Hf2ZrSSe3Te2 [Cm]; r2SCAN+D3(BJ); volume 27 A^3/atom
Cs2AuAs [Cmcm]; r²SCAN; volume 37 A^3/atom
MgZrCo [Cmcm]; MACE-MPA-0 (machine-learned potential) (remark: doubtful: it relaxed to a cell whose proportions differ from the given one's by over 8%); volume 19 A^3/atom
Ti2VSi2 [P4/mbm]; GGA-PBEsol; volume 14 A^3/atom
MgY2Zn3Cd [Cm]; GGA-PBEsol; volume 20 A^3/atom
Cs4CrSe3S [Cm]; r²SCAN; volume 40 A^3/atom
CaCuPtGe2 [I-4m2]; r²SCAN; volume 18 A^3/atom
Ag2AuSn [Cmcm]; r²SCAN; volume 20 A^3/atom
V2O3 [C2/m]; r²SCAN; volume 10 A^3/atom; vs experiment: V2O3 (R-3c): volume = 9.88 Å³/atom (diffraction)
Cu3AsTe4 [Fmm2]; GGA-PBEsol; volume 26 A^3/atom
Pb2Sn2S3Te [P-1]; r2SCAN+rVV10; volume 27 A^3/atom
Hf2PtGa2 [C2/m]; SevenNet-l3i5 (machine-learned potential); volume 18 A^3/atom
Co3Ni [R-3m]; GGA-PBEsol; volume 10 A^3/atom
SnSi3 [P1]; MACE-MPA-0 (machine-learned potential); volume 21 A^3/atom
CuAu3 [P63/mmc]; r²SCAN; volume 16 A^3/atom; vs experiment: CuAu3 (Pm-3m): volume = 17.07 Å³/atom (diffraction)
SrO2 [Immm]; GGA-PBEsol; volume 15 A^3/atom; vs experiment: SrO2 (I4/mmm): volume = 13.76 Å³/atom (diffraction)
Cd4S3Te [Cm]; r²SCAN; volume 28 A^3/atom
Ca2Y4Ag3 [Amm2]; PET-OMat-S (machine-learned potential); volume 28 A^3/atom
AgCrSnSe4 [Imma]; GGA-PBEsol; volume 23 A^3/atom
EuNiGe3 [I4mm]; GGA-PBEsol; volume 18 A^3/atom
cubic BaF2; GGA-PBEsol; volume 19 A^3/atom; vs experiment: volume = 19.86 Å³/atom (diffraction)
AuCuAlInTe4 [C2]; r²SCAN; volume 30 A^3/atom
Ti3Fe2Ru4Si3 [Imm2]; HISS+SOC; volume 12 A^3/atom
CoNi2Cu [P4/mmm]; GGA-PBEsol; volume 11 A^3/atom
Mn4C [Pm-3m]; GGA-PBEsol (remark: doubtful); volume 10 A^3/atom
Mg2NbSb3 [Cmcm]; r²SCAN; volume 25 A^3/atom
Pd3In [Fmmm]; GGA-PBEsol; volume 16 A^3/atom
Ba4SbAs3 [P1]; GGA-PBEsol; volume 34 A^3/atom
Sc4Rh2CoPd [C2/m]; r²SCAN; volume 17 A^3/atom
RuRh3Co5 [Fmm2]; r²SCAN; volume 13 A^3/atom
Ta3W4Mo2 [P-3m1]; MACE-MPA-0 (machine-learned potential); volume 17 A^3/atom
CuAsSe2 [Pna21]; PET-OMAD-S (machine-learned potential) (remark: doubtful: it relaxed to a cell whose proportions differ from the given one's by over 8%); volume 22 A^3/atom